Benchmark for EuZnSi (P63/mmc)

Volume. Calculations give 20.69 Å³/atom with DFT-PBEsol, 23.24 Å³/atom with hybrid DFT (HSE06), 23.19 Å³/atom with HISS, 22.14 Å³/atom with MACE-MPA-0 (machine-learned potential), 21.66 Å³/atom with MS-PBEl, 21.97 Å³/atom with DFT-PBE, 22.08 Å³/atom with PBEsol+U and 22 Å³/atom with DFT (r2SCAN). In the lab it is 23.02 Å³/atom (diffraction).

Lattice constant a. Calculations give 4.189 Å with DFT-PBEsol. Experiment gives 4.302 Å (diffraction).

Lattice constant c. Calculations give 8.152 Å with DFT-PBEsol. Measurements give 8.616 Å (diffraction).